Computed values

| Crystal | Space group | Case | Theory | Remark | V/N [Å³/atom] | experiment |
|---|---|---|---|---|---|---|
| BiGaIn$_{6}$ | No. 123 | ε$_{biax}$ = +3% in the (100) plane | DFT (PBEsol) | - | 25.8 | - |
| NbHf$_{2}$Se$_{3}$Te$_{3}$ | No. 156 | - | r2SCAN+rVV10 | - | 26.7 | - |
| CoNiCu6 | Cmmm | - | DFT (PBEsol) | - | 11.1 | - |
| SnBrCl | No. 65 | - | rev-vdW-DF2 | - | 35.1 | - |
| WMo$_{3}$Se$_{8}$ | No. 8 | - | HSE06+D3 | - | 20.2 | - |
| NiCoZr | No. 63 | - | EAM (force field) | - | 14.1 | - |
| TaCoSe2 | P21/c | at 6 GPa | rev-vdW-DF2 | - | 17.5 | - |
| Sr2NiWO6 | I4/m | +1% uniaxial strain along [001] | CHGNet 0.3.0 (machine-learned potential) | - | 12.8 | unstrained Sr2NiWO6 (I4/m): volume = 12.22 Å³/atom (diffraction) |
| PtSnO$_{4}$ | No. 109 | - | DFT (PBEsol) | - | 11.5 | - |
| RuTi$_{3}$ | No. 225 | P = 5 GPa | r2SCAN meta-GGA | - | 15.3 | - |
| V2PdNi3 | P4/mmm | - | HSE06 hybrid DFT | - | 11.9 | - |
| Ga$_{3}$Ag$_{4}$InSr$_{2}$ | No. 115 | - | optB86b-vdW | - | 22.5 | - |
| NiCaSi$_{2}$ | No. 194 | - | TM | - | 16.8 | - |
| PdPt$_{4}$MgSb | No. 123 | ε$_{biax}$ = -1.5% in the (001) plane | r2SCAN meta-GGA | - | 16.7 | - |
| Ti$_{3}$SeTe$_{5}$ | No. 156 | - | rev-vdW-DF2 | - | 25.7 | - |
| Ta$_{2}$Al$_{3}$Y$_{3}$O$_{14}$ | No. 5 | - | DFT (PBEsol) | - | 13.6 | - |
| NiRb$_{3}$O$_{2}$ | No. 136 | - | r2SCAN meta-GGA | - | 24.1 | - |
| SnHfSr$_{2}$O$_{6}$ | No. 225 | P = 10 GPa | MACE-MPA-0 (machine-learned potential) | - | 13.2 | - |
| CoMnB$_{2}$ | No. 26 | - | r2SCAN meta-GGA | - | 8.0 | - |
| Pd$_{2}$Te$_{3}$ | No. 166 | - | r2SCAN+rVV10 | - | 23.7 | - |
| Ag$_{5}$Pd | No. 65 | - | EAM (force field) | - | 16.6 | - |
| HgS | P3m1 | - | DFT (PBEsol) | - | 25.4 | HgS (F-43m): volume = 25.05 Å³/atom (diffraction) |
| CuBa$_{2}$O$_{3}$ | No. 71 | ε$_{biax}$ = +3.6% in the (001) plane | r2SCAN meta-GGA | - | 17.8 | - |
| IrB$_{2}$ | No. 59 | - | DFT (PBEsol) | - | 9.4 | - |
| Pd2AsTe | P-6m2 | - | DFT (PBEsol) | - | 19.1 | - |
| Nb$_{5}$Zr$_{2}$ | No. 139 | - | SevenNet-0 (machine-learned potential) | - | 19.9 | - |
| MnCr2GeS6 | R3 | R3 order with 100% unlike pairs | r2SCAN meta-GGA | - | 17.9 | - |
| SnCd$_{2}$PbS$_{4}$ | No. 47 | - | DFT (PBEsol) | - | 22.1 | - |
| BaIrPb | P4/nmm | at 6 GPa | optB86b-vdW | - | 25.9 | - |
| Y$_{4}$S$_{3}$O$_{4}$ | No. 38 | P = 1.5 GPa | SevenNet-l3i5 (machine-learned potential) | - | 17.0 | - |
| Nb$_{2}$Ta$_{6}$Zr | No. 164 | - | r2SCAN meta-GGA | - | 18.5 | - |
| Fe3InSn2 | P6/mmm | - | SCAN | not the ground state | 17.8 | - |